Computed values

Os$_{2}$Zr [P6$_{3}$/mmc], (0001) plane strained biaxially by -1.2% by GGA-PBEsol -> D(E) averaged from about 0.4 eV below to about 0.4 eV above E$_{F}$ 0.852 states/eV per atom, total energy per atom referenced to zero strain 7.581 meV atom⁻¹, mean biaxial stress (tension positive) -6.240 GPa
Ag$_{5}$Ir$_{5}$NaY [Cmm2], at a pressure of 12 GPa by GGA-PBEsol -> D(E) averaged from about 0.4 eV below to about 0.4 eV above E$_{F}$ 0.607 states/eV per atom
spinel CuRh2S4 [Fd-3m] by GGA-PBE (remark: doubtful) -> D(E) averaged from about 0.4 eV below to about 0.4 eV above E$_{F}$ 0.507 states/eV per atom
Mo$_{2}$S$_{8}$VW [Imm2], sheared by +1.5% between the [001] and [010] axes by GGA-PBE -> D(E) averaged from about 0.4 eV below to about 0.4 eV above E$_{F}$ 0.230 states/eV per atom
Co$_{3}$Ta [R-3m] by GGA-PBEsol -> D(E) averaged from about 0.4 eV below to about 0.4 eV above E$_{F}$ 1.080 states/eV per atom
HfO$_{8}$Ti$_{2}$W [C222] by r²SCAN -> D(E) averaged from about 0.4 eV below to about 0.4 eV above E$_{F}$ 0.327 states/eV per atom, DOS spin polarization near E$_{F}$ 86.52 %, maximum site-projected spin moment 0.848 μ_B
Fe$_{6}$Ga$_{6}$Y [Immm], with the lattice vectors of HfFe$_{6}$Ga$_{6}$ by DFT-LDA -> D(E) averaged from about 0.4 eV below to about 0.4 eV above E$_{F}$ 0.687 states/eV per atom, DOS spin polarization near E$_{F}$ -22.21 %, maximum site-projected spin moment 1.571 μ_B [lab value: unstrained Fe6Ga6Y (alloy, I4/mmm): ordered moment 1.68 μB (for Fe, 15 K, neutron powder diffraction)]
Cu$_{2}$PbS$_{4}$Zn [Pmn2$_{1}$] by SCAN -> D(E) averaged from about 0.4 eV below to about 0.4 eV above E$_{F}$ 0.386 states/eV per atom